Simulation summary

SOGGA11 predicts that CeMnGe [#129] has a volume per atom of 19.6 Å³ per atom. DFT (r2SCAN) gives PtAuSn4 [P4/mmm] an out-of-plane (c-axis) ρλ product of 10.72 10⁻¹⁶ Ω m². MACE-MPA-0 (machine-learned potential) gives LiNO2 [#44] a volume per atom of 10.7 Å³ per atom. DFT (r2SCAN) predicts that C [Fd-3m] has a frequency of the highest optical mode at Γ in the computed cell of 1324 cm^-1. hybrid DFT (HSE06) gives KTl2InBr4 [P2/m] (-1.6% biaxial strain in the (100) plane) a calculated band gap of 2.37 eV. rVV10 gives Ti2Sn3S7Se3 [#156] an incompressibility of 37 GPa. LAK gives ZrTaSnSe6 [P3m1] an electronic density of states near the Fermi level (within about 0.2 eV) of 0.292 states/eV per atom. DFT-PBEsol gives Sc3Ir2In [P4/mmm] (remark: without LO-TO splitting) a highest optical phonon frequency at Γ of 326 cm^-1. SevenNet-0 (machine-learned potential) predicts that CoIn2 [#140] has a formation energy of -0.01 eV atom⁻¹. hybrid DFT (HSE06) predicts that KCuSe [#63] (remark: without LO-TO splitting) has a highest optical phonon frequency at Γ of 306 cm^-1. rVV10 gives W2OF8 [#12] a minimum optical phonon frequency ω_min at the Γ point (imaginary modes negative) of 33.96 cm^-1. Experimentally, unstrained GaSb (zinc blende, F-43m) has a highest zone-centre phonon of 225.6 cm⁻¹ (Raman scattering). DFT-PBEsol predicts that zinc-blende gallium antimonide [#216] (+2.25% shear, axes [110] and [001]) (remark: without LO-TO splitting) has a highest optical phonon frequency at Γ of 222 cm^-1.